Fe2IrAl3 (P4/mmm) by r²SCAN → density of states within about 0.2 eV of the Fermi level 0.601 states/eV per atom, spin polarisation near the Fermi level -70.88 %, largest spin moment on one atom 0.772 μB
D022 NbAl$_3$, +2% biaxial strain in the (110) plane by HSE06 → density of states within about 0.2 eV of the Fermi level 0.122 states/eV per atom, energy relative to the unstrained cell 13.13 meV/atom, mean in-plane stress, positive in tension 6.404 GPa
orthorhombic Ti$_2$TaAl$_3$ (No. 65), -2.4% uniaxial strain along [100] by GGA-PBEsol → density of states within about 0.2 eV of the Fermi level 0.689 states/eV per atom, energy relative to the unstrained cell 3.001 meV/atom, uniaxial stress, positive in tension -2.006 GPa
trigonal SnZr$_2$Se$_3$Te$_3$ (No. 156) by HSE06 → density of states within about 0.2 eV of the Fermi level 0.097 states/eV per atom
tetragonal CdCu$_4$O$_5$ (No. 139) by MS0 → density of states within about 0.2 eV of the Fermi level 0.580 states/eV per atom
C15 ZrFe$_2$ by r2SCAN+SOC → density of states within about 0.2 eV of the Fermi level 0.588 states/eV per atom, largest spin moment on one atom 2.445 μB, largest orbital moment on one atom, in size 0.039 μB; vs experiment: ordered moment = 2.11 μB (for Fe, leaving out a diffuse negative magnetisation, at 4.2 K, by polarised neutron diffraction, on a single crystal)
tetragonal ZrMnSb (No. 129) by r2SCAN+rVV10 → density of states within about 0.2 eV of the Fermi level 0.564 states/eV per atom
tetragonal LaPdAuSn$_2$ (No. 129) by optB86b-vdW → density of states within about 0.2 eV of the Fermi level 0.423 states/eV per atom
tetragonal CuMo$_7$ (No. 123) by LDA → density of states within about 0.2 eV of the Fermi level 0.884 states/eV per atom
rhombohedral MoTlF$_6$ (No. 148) by GGA-PBEsol → density of states within about 0.2 eV of the Fermi level 1.010 states/eV per atom, spin polarisation near the Fermi level 100 %, elastic constant C11 1.75 GPa, elastic constant C12 -0.75 GPa, elastic constant C13 1.37 GPa, elastic constant C33 5.46 GPa
tetragonal Ti$_2$InAl (No. 123), +0.8% biaxial strain in the (100) plane by vdW-DF3-opt2 → density of states within about 0.2 eV of the Fermi level 0.833 states/eV per atom, mean Fermi velocity 3.109 10⁵ m/s
Mn3Sn (P63/mmc), at 6 GPa by HSE06 → density of states within about 0.2 eV of the Fermi level 0.378 states/eV per atom, spin polarisation near the Fermi level -29.97 %, largest spin moment on one atom 3.514 μB; vs experiment: Mn3Sn (P63/mmc) at ambient pressure: ordered moment = 3 μB (for Mn, by neutron diffraction)
orthorhombic ZrNbW (No. 74) by rev-vdW-DF2 → density of states within about 0.2 eV of the Fermi level 1.068 states/eV per atom
tetragonal CoPd$_4$Ni$_2$Cu (No. 99) by HSE06 (remark: doubtful: it relaxed to a cell whose proportions differ from the given one's by over 8%) → density of states within about 0.2 eV of the Fermi level 0.434 states/eV per atom, spin polarisation near the Fermi level -56.78 %, largest spin moment on one atom 2.300 μB
orthorhombic MoNi$_3$ (No. 59) by r²SCAN → density of states within about 0.2 eV of the Fermi level 0.747 states/eV per atom
beta-MoGe2 (I4/mmm), +1.2% biaxial strain in the (100) plane by SG4 → density of states within about 0.2 eV of the Fermi level 0.264 states/eV per atom, mean Fermi velocity 3.989 10⁵ m/s, energy relative to the unstrained cell 4.769 meV/atom, mean in-plane stress, positive in tension 4.264 GPa
tetragonal La$_2$Ir$_4$GaSi$_3$ (No. 115) by r2SCAN+SOC → density of states within about 0.2 eV of the Fermi level 0.534 states/eV per atom
rhombohedral PtB (No. 166) by r2SCAN-L → density of states within about 0.2 eV of the Fermi level 0.180 states/eV per atom, mean Fermi velocity 4.010 10⁵ m/s
orthorhombic NbWRuCu$_5$ (No. 25) by LDA (remark: doubtful: the average over energy may be far from the value at the Fermi level itself, and can even change the other way) → density of states within about 0.2 eV of the Fermi level 1.034 states/eV per atom
B19 TiAu (Pmma), at 5 GPa by OFR2 → density of states within about 0.2 eV of the Fermi level 0.660 states/eV per atom, mean Fermi velocity 3.710 10⁵ m/s, spin polarisation near the Fermi level 38.58 %, largest spin moment on one atom 0.766 μB; vs experiment: TiAu (Pmma): ordered moment = 0.15 μB (for Ti, at 2 K, by neutron diffraction, on a polycrystal)
tetragonal Y$_5$AuIn$_4$ (No. 123) by HSE06 → density of states within about 0.2 eV of the Fermi level 0.357 states/eV per atom
hexagonal ScAgNiGa (No. 187) by TM → density of states within about 0.2 eV of the Fermi level 0.521 states/eV per atom
cubic Sc$_2$PdZn (No. 225) by WC → density of states within about 0.2 eV of the Fermi level 0.628 states/eV per atom, mean Fermi velocity 4.651 10⁵ m/s
monoclinic Cd$_5$S$_2$Se$_2$Te (No. 12) by HSE06 → density of states within about 0.2 eV of the Fermi level 0.055 states/eV per atom